Simulation summary

When niobium arsenide in P-6m2 is calculated with GGA-PBE, the formation energy is -0.68 eV/atom.
We ran rVV10 on ordered FeS0.5Se0.5 in P4mm (remark: doubtful) and found that its lowest optical phonon at the zone centre (negative if imaginary) is 178.7 cm⁻¹.
We ran SevenNet-0 (machine-learned potential) on Ni9Pt2Fe in Cmmm and found that its lowest optical phonon at the zone centre (negative if imaginary) is 59.29 cm⁻¹.
We ran Stillinger-Weber (force field) on a sheet of WMoS4 (+1.5% uniaxial strain in its plane, at right angles to a shortest lattice vector) and found that its energy relative to the unstrained cell is 2.145 meV/atom and its uniaxial stress, positive in tension is 1.611 N/m.
When NiYB2C2 in I4/mmm is calculated with GGA-PBE, the volume is 9.6 Å³/atom.
When ZrWS4 in P-6m2 is calculated with PBE+D3(BJ) (remark: doubtful), the density of states within about 0.2 eV of the Fermi level is 0.185 states/eV per atom.
We ran HSE06@PBE on pyrite-type ruthenium disulfide (-0.75% (001) biaxial strain) and found that its theoretical smallest direct gap is 2.135 eV. As measured, unstrained RuS2 (Pa-3) has a smallest direct gap of 1.85 eV.
When Sr3Co2O5Cl2 in I4/mmm (-1.5% uniaxial strain along [110]) is calculated with r²SCAN, the theoretical band gap is 0.00 eV.
We ran rVV10 on Ge2Ga2Te5 in P-3m1 (P = 3 GPa) and found that its density of states at the Fermi level is 0.399 states/eV per atom.
When Cs2Se5 in P212121 is calculated with PBEsol+D3(BJ), the theoretical smallest direct gap is 1.089 eV.
We ran GGA-PBEsol on ordered Rb0.5Na0.5BiF4 in P2/m and found that its bulk modulus is 48 GPa.
We ran GGA-PBEsol on MnRbCsH6 in F-43m and found that its volume is 18.0 Å³/atom.
When EuB2Si2 in I4/mcm is calculated with PBE+U, the volume is 17.6 Å³/atom.
When ordered Sn0.5Ge0.5Se in Pmc21 (-2% [100] uniaxial strain) is calculated with LDA, the mean electron effective mass is 0.25 m_e.
When NiFe3B4 in Imm2 is calculated with GGA-PBE, the density of states within about 0.2 eV of the Fermi level is 0.494 states/eV per atom, the spin polarisation near the Fermi level is -57.82 % and the largest spin moment on one atom is 1.463 μB.
We ran GGA-PBEsol on ScLuCaTe2Se2 in P2/m and found that its hole mass (harmonic mean over directions) is 0.251 m_e.
We ran GGA-PBE on a sheet of Ge4Te3S (+2.4% biaxial strain in its plane) and found that its ionization energy is 4.62 eV.
We ran MS2 on ordered GeS0.25Se0.5Te0.25 in Pm (remark: doubtful: it includes the strain energy of another functional's geometry) and found that its formation energy is -0.15 eV/atom.
When SiGe5N8 in Pm is calculated with PET-MAD-S 1.6 (machine-learned potential), the volume is 12.0 Å³/atom.
We ran GGA-PBEsol on Li5PCl2 in R-3m (P = 6 GPa) and found that its lattice constant a is 3.909 Å, its lattice constant c is 26.79 Å, its density is 1.919 g/cm³, its mean distance to the nearest neighbour is 2.360 Å and its mean distance from the P site to its 8 nearest neighbours is 2.301 Å.
We ran GGA-PBEsol on Ni3CoHf6Si6 in Cm ((001) in-plane biaxial strain of +1.5%, no out-of-plane cell relaxation) (remark: doubtful) and found that its energy relative to the unstrained cell is 8.350 meV/atom.
We ran GGA-PBEsol on Mn2FeCo in Immm (remark: doubtful) and found that its density of states within about 0.2 eV of the Fermi level is 1.362 states/eV per atom and its mean Fermi velocity is 2.288 10⁵ m/s.
We ran HSE06@PBE on GaInO3 in R32 and found that its theoretical band gap is 2.90 eV. As measured, GaInO3 (β-Ga2O3 type, C2/m) has a band gap of 3.3 eV (approximate).
We ran GGA-PBE on LiNa2F3 in P-3m1 (-1% (0001) biaxial strain) and found that its lowest optical phonon at the zone centre (negative if imaginary) is 128.7 cm⁻¹.
We ran GGA-PBEsol on TaSi2C2Sn in P3m1 and found that its volume is 14.2 Å³/atom.
We ran GGA-PBE on Ni2Pd in Immm (FM ordering) and found that its density of states within about 0.4 eV of the Fermi level is 1.510 states/eV per atom, its spin polarisation near the Fermi level is -66.63 % and its largest spin moment on one atom is 0.749 μB.
We ran GGA-PBE on BaCdF4 in P4/mmm and found that its formation energy is -2.98 eV/atom.
When lithium aluminum oxide in P63/mmc is calculated with GGA-PBE, the volume is 10.0 Å³/atom. Measurements on LiAlO2 (P41212) find a volume of 10.52 Å³/atom (diffraction).
When TaSbO5 in I4mm is calculated with GGA-PBE, the volume is 19.1 Å³/atom.
We ran PET-OMat-S (machine-learned potential) on Sn2Cu3Au3 in Pm and found that its shear modulus (Hill average) is 13.96 GPa and its Young's modulus (Hill average) is 39.83 GPa.
We ran GGA-PBEsol on In2GaSb3 in Imm2 and found that its volume is 32.4 Å³/atom.
When gallium antimonide in I4mm (P = 1.5 GPa) is calculated with rVV10 (remark: without LO-TO splitting), the highest zone-center phonon frequency is 175 cm-1. When GaSb (zinc blende, F-43m) at ambient pressure is measured, the highest zone-centre phonon is 225.6 cm⁻¹ (Raman scattering).